{"compound": "Ni4LaC", "space_group": "No. 191", "method": "GGA-PBE", "net spin moment [μB/atom]": 0.00}
{"compound": "MgIr2Al", "space_group": "Fm-3m", "system": "on the lattice of MgIr2Si", "method": "r²SCAN", "density of states N(E) averaged over approximately EF ± 0.2 eV [states/eV per atom]": 0.241, "mean Fermi velocity ⟨vF⟩ [10⁵ m/s]": 10.68}
{"compound": "SnHgLa2O6", "space_group": "No. 123", "method": "MACE-MPA-0 (machine-learned potential)", "lowest optical-branch frequency at the BZ center (negative for an imaginary mode) [1/cm]": -216.5}
{"compound": "stishovite (SiO2)", "space_group": "No. 136", "method": "SevenNet-0 (machine-learned potential)", "relative energy E_rel (reference: C2 structure) [meV atom⁻¹]": 160.2}
{"compound": "AlFeBi2O6", "space_group": "No. 123", "method": "GGA-PBE", "average volume per atom [Å³/atom]": 11.2}
{"compound": "TiGe2O6", "space_group": "No. 21", "method": "rigid-ion Morse (force field)", "average volume per atom [Å³/atom]": 17.8}
{"compound": "Mo3WSi8", "space_group": "Immm", "method": "r²SCAN", "lattice parameter a [Å]": 4.535, "lattice constant b [Å]": 7.816, "c-axis lattice parameter [Å]": 9.070, "ρ_calc [g/cm³]": 7.194, "mean nearest-neighbour distance [Å]": 2.585, "distance from silicon to the closest atom in its first coordination shell [Å]": 2.573}
{"compound": "B2Al3P2As3", "space_group": "Imm2", "method": "revPBE+D3(BJ)", "ΔEf [eV per atom]": -0.12}
{"compound": "TiMo3S5Se3", "space_group": "No. 156", "method": "rVV10", "density of states N(E) averaged over approximately EF ± 0.4 eV [states/eV per atom]": 0.485}
{"compound": "SnAg2Br6", "space_group": "No. 225", "method": "GGA-PBE", "remark": "doubtful", "hole effective mass (harmonic mean over directions) [m_0]": 1.211}
{"compound": "YN", "space_group": "P63/mmc", "method": "r²SCAN", "lowest optical-branch frequency at the BZ center (negative for an imaginary mode) [1/cm]": 161.6}
{"compound": "TiZr3Si4", "space_group": "No. 6", "system": "-3% uniaxial strain along [010]", "method": "r²SCAN", "density of states N(E) averaged over approximately EF ± 0.2 eV [states/eV per atom]": 0.276, "strain energy per atom [meV atom⁻¹]": 10.19, "uniaxial stress (+ tensile, − compressive) [GPa]": -6.304}
{"compound": "GeSi", "space_group": "No. 225", "method": "DFT-LDA", "C44 [GPa]": 17.32, "Poisson's ratio (Hill)": 0.344, "polycrystalline P-wave velocity [km/s]": 5.282, "transverse sound velocity vt of the polycrystalline aggregate [km/s]": 2.573, "Debye characteristic temperature from elastic data [K]": 334.7}
{"compound": "BiAuCu2", "space_group": "No. 216", "method": "PET-MAD-S 1.6 (machine-learned potential)", "average volume per atom [Å³/atom]": 17.9}
{"compound": "rutile GeO2", "space_group": "P42/mnm", "system": "+2% biaxial strain in the (001) plane", "method": "revPBE+D3", "strain energy per atom [meV atom⁻¹]": 6.270, "average in-plane stress (tensile positive) [GPa]": 4.990}
{"compound": "ZrHfSn2O6", "space_group": "No. 123", "method": "GGA-PBEsol", "ΔEf [eV per atom]": -2.40}
{"compound": "Cs2Zn3N2O", "space_group": "P6/mmm", "method": "DFT-LDA", "ρ_calc [g/cm³]": 3.903, "mean nearest-neighbour distance [Å]": 2.376, "lattice parameter a [Å]": 6.096, "c-axis lattice parameter [Å]": 6.688, "mean distance d_avg of the 6 nearest atoms from the O site [Å]": 3.520}
{"compound": "SnSiC2", "space_group": "No. 156", "system": "-1.2% biaxial strain in the (0001) plane", "method": "GGA-PBEsol", "average electron effective mass [m_0]": 0.43}
{"compound": "CsKBr2", "space_group": "P-3m1", "system": "+1.5% biaxial strain in the (0001) plane", "method": "HSE06+D3(BJ)", "computed Eg (direct) [eV]": 5.543}
{"compound": "PbSi7", "space_group": "No. 38", "method": "DFT-LDA", "average volume per atom [Å³/atom]": 21.3}
{"compound": "wurtzite InSb", "space_group": "P63mc", "method": "PET-OMAD-S+D3(BJ) (machine-learned potential)", "remark": "without LO-TO splitting", "maximum zone-center phonon frequency (no LO-TO splitting) [1/cm]": 182, "experiment": "InSb (zincblende, F-43m): highest zone-centre phonon = 179.6 cm⁻¹ (300 K, polarized micro-Raman)"}
{"compound": "BN", "system": "two-dimensional (2D) nanosheet, +1.5% biaxial strain in its plane", "method": "GGA-PBE", "mean nearest-neighbour distance [Å]": 1.472, "thickness between the outermost atoms [Å]": 0.000, "distance from boron to the closest atom in its first coordination shell [Å]": 1.472, "maximum first-shell B–neighbour separation r_max [Å]": 1.472}
{"compound": "scacchite (MnCl2)", "method": "vdW-DF-C09", "remark": "not the ground state", "bulk modulus K [GPa]": 30, "experiment": "bulk modulus = 17.8 GPa"}
{"compound": "Bi4Sb2Te9", "system": "sheet, -1% biaxial strain in its plane", "method": "GGA-PBEsol", "mean nearest-neighbour distance [Å]": 3.030, "thickness between the outermost atoms [Å]": 7.585, "distance from tellurium to the closest atom in its first coordination shell [Å]": 2.955, "maximum first-shell Te–neighbour separation r_max [Å]": 3.228}
{"compound": "rutile VO2", "system": "started as P21/c", "method": "MS2", "density of states N(E) averaged over approximately EF ± 0.4 eV [states/eV per atom]": 0.369, "spin polarisation of the electronic states near the Fermi level [%]": 99.44, "largest on-site spin moment [μ_B]": 1.108}
{"compound": "AlGa7Sb8", "space_group": "No. 25", "system": "-2.4% biaxial strain in the (001) plane, other dimensions held", "method": "DFT-LDA", "strain energy per atom [meV atom⁻¹]": 13.73, "average in-plane stress (tensile positive) [GPa]": -3.482}
{"compound": "Ge2SbSe2I3", "space_group": "Cmcm", "method": "DFT-LDA", "average electron effective mass [m_0]": 0.28}
{"compound": "SnSiO4", "space_group": "No. 109", "system": "-1.2% biaxial strain in the (001) plane", "method": "r²SCAN+rVV10", "computed bandgap [eV]": 3.34}
{"compound": "NiPdSi2", "space_group": "No. 26", "system": "+1% biaxial strain in the (100) plane", "method": "GGA-PBEsol", "computed bandgap [eV]": 0.00}
{"compound": "Hf5SiN8", "space_group": "I-4", "method": "GGA-PBE", "average volume per atom [Å³/atom]": 13.1}
{"compound": "GeAl", "space_group": "No. 65", "method": "optB86b-vdW", "average volume per atom [Å³/atom]": 17.9}
{"compound": "La3Sn4", "space_group": "Cmcm", "system": "-2.25% uniaxial strain along [010]", "method": "GGA-PBE", "maximum first-shell La–neighbour separation r_max [Å]": 3.534, "average transverse strain [%]": 0.665}